With DFT-PBE, we obtain for PbSiS4 (space group I-4) a CBM effective mass of 0.60 m0.
Calculations on tetragonal Al3Si6N11 (space group P4bm) with PBE+rVV10L (remark: doubtful) yield a CBM effective mass of 0.38 m0.
With DFT (LDA), we obtain for SnGeSi2O8 (space group C2) (-1.2% biaxial strain in the (100) plane) a CBM effective mass of 0.52 m0.
Calculations on rhombohedral LiAgF2 (space group R-3m) (uniaxial strain ∥ [1-100]: -2%) with DFT-PBE yield a CBM effective mass of 1.04 m0.
Calculations on 21R-SiC (space group R3m) (-0.8% biaxial strain in the (10-10) plane) with GFN1-xTB (tight binding) yield a CBM effective mass of 0.57 m0. As measured, unstrained SiC (α, P63mc) has an electron mass of 0.6 m_e (averaged effective mass).
With DFT-PBE, we obtain for monoclinic MgZn5O6 (space group Cm) (+2.4% equibiaxial strain in (001), other strain components zero) a CBM effective mass of 0.17 m0.
Calculations on defect chalcopyrite CdGa2Se4 (space group I-4) (-2% biaxial strain in the (001) plane) with DFT (LDA) yield a CBM effective mass of 0.12 m0. When unstrained CdGa2Se4 (I-4) is measured, the electron mass is 0.14 m_e (single crystal, 13 K, analysis of measured exciton spectra).
Calculations on Bi2Se3 (space group Pnma) (at 6 GPa) with DFT (LDA) yield a CBM effective mass of 0.26 m0. Experiment gives Bi2Se3 (trigonal, R-3m) at ambient pressure an electron mass of 0.15 m_e (density-of-states).
With PW91, we obtain for monoclinic HfO2 (space group P21/c) (+2% biaxial strain in the (001) plane) a CBM effective mass of 1.49 m0.
With DFT-PBE, we obtain for ZrGe3O8 (space group P2/m) (remark: doubtful) a CBM effective mass of 0.27 m0.
Calculations on tetragonal SnWO5 (space group I4mm) (under 3 GPa pressure) with DFT-PBE yield a CBM effective mass of 1.41 m0.
With DFT-PBE, we obtain for tetragonal ZnLa4HgSe8 (space group I-4) (+1% biaxial strain parallel to (001)) a CBM effective mass of 0.39 m0.
Calculations on BaCd2P2 (space group P-3m1) with DFT-PBEsol (remark: doubtful) yield a CBM effective mass of 0.08 m0.
With DFT-PBE, we obtain for tetragonal KLaSn2O6 (space group P4/mmm) (+2% biaxial strain parallel to (110)) a CBM effective mass of 0.18 m0.
Calculations on Cs2TaNbO6 (space group Pmm2) (-1.2% biaxial strain in the (001) plane) with WC yield a CBM effective mass of 0.49 m0.
With DFT-PBEsol, we obtain for orthorhombic KY2CuS4 (space group Cmcm) (-1% biaxial strain parallel to (001)) a CBM effective mass of 0.71 m0.